DFT results

an optimally tuned hybrid (PBE-based, with a spin-orbit correction) run on Cs2Rb2KF5 (P42/m) finished: min. direct gap minus E_g (optimally tuned hybrid DFT) = 0.00 eV
DFT-PBE run on Pt₄YSi₂ (P4₂/mnm, #136) finished: mean atomic volume = 16.7 Å^3/atom
DFT (r2SCAN) run on NbLiB₂H (Pmmn, #59) finished: heat of formation = -0.44 eV per atom
hybrid DFT (HSE06) run on ReNbLa₂N₆ (P2₁, #4) finished: theoretical minimum vertical gap between the valence and conduction bands = 1.13 eV
r2SCAN+rVV10 run on Fr3InCl6 (R-3c) finished: mean atomic volume = 38.9 Å^3/atom
r2SCAN+rVV10 run on Bi₂OsLa₆ (P6̄2m, #189) finished: largest atomic magnetic moment = 0.37 μB, μ_0M_s = 0.16 T, abs(P(E_F)) = 23 %, energy change from FM to the most stable non-FM ordering = 56 meV per magnetic atom
HSEsol run on wurtzite magnesium monosulfide finished: mean atomic volume = 22.3 Å^3/atom; vs expt.: MgS (Fm-3m): volume 17.61 Å³/atom (diffraction)
DFT (r2SCAN) run on FeTaO₄ (iron orthotantalate) (C2/m, #12) finished: largest atomic magnetic moment = 3.80 μB, μ_0M_s = 0.00 T, energy change from FM to the most stable non-FM ordering = -117 meV per magnetic atom; vs expt.: FeTaO4 (P42/mnm): ordered moment 2.96 μB (for Fe, 77 K)
DFT (r2SCAN) run on PbNa₂SiO₅ (P4/nmm, #129) finished: theoretical electronic band gap = 1.70 eV
r2SCAN+U run on OsUKO₆ (F4̄3m, #216) finished: net magnetic moment μ = 0.00 Bohr magnetons per atom
r2SCAN+rVV10 run on MnCaSi (P4/nmm, #129) finished: crystal density = 3.32 g/cc, E_coh per atom = 4.03 eV per atom
r2SCAN+rVV10 run on InMg₂NaTe₄ (Pmn2₁, #31) finished: net magnetic moment μ = 0.00 Bohr magnetons per atom
r2SCAN+rVV10 run on KSrTiOsO6 (F-43m) finished: crystal density = 6.46 g/cc, signed distance to the hull of all other phases (positive above) = -2 meV atom⁻¹, E_coh per atom = 5.87 eV per atom, density of states at the Fermi level = 0.09 per eV per atom
DFT (r2SCAN) run on GaMn₃Ti₂ (C2/m, #12) finished: net magnetic moment μ = 0.00 Bohr magnetons per atom
r2SCANh run on AgBS₂ (I4̄2d, #122) finished: net magnetic moment μ = 0.00 Bohr magnetons per atom
r2SCAN+U run on Fe₂Li₇O₉ (P1, #1) finished: theoretical minimum vertical gap between the valence and conduction bands = 0.68 eV
PBE0 run on Pb₂BaF₆ (P3, #143) finished: net magnetic moment μ = 0.00 Bohr magnetons per atom
DFT (r2SCAN) run on AuYH₂ (Cmcm, #63) finished: mean atomic volume = 13.3 Å^3/atom
hybrid DFT (HSE06) run on Sb₂O₃ (antimony sesquioxide) (Pccn, #56) finished: theoretical electronic band gap = 2.91 eV; vs expt.: band gap 3.32 eV (powder, UV-Vis diffuse reflectance)
DFT (r2SCAN) run on Mn₂LuKTe₄ (Cm, #8) finished: crystal density = 5.44 g/cc, E_coh per atom = 3.62 eV per atom
DFT (r2SCAN) run on LuMg2Rh4Bi (R-3m) finished: crystal density = 10.52 g/cc, E_coh per atom = 4.56 eV per atom, density of states at the Fermi level = 0.42 per eV per atom
hybrid DFT (HSE06) run on PbZrB₂O₆ (R3̄, #148) finished: theoretical electronic band gap = 5.44 eV
DFT (r2SCAN) run on BiBaBS₄ (C2/m, #12) finished: crystal density = 4.50 g/cc, signed distance to the hull of all other phases (positive above) = -4 meV atom⁻¹, E_coh per atom = 4.30 eV per atom
r2SCAN+U run on NiBaRbO₃ (Cmce, #64) finished: heat of formation = -1.81 eV per atom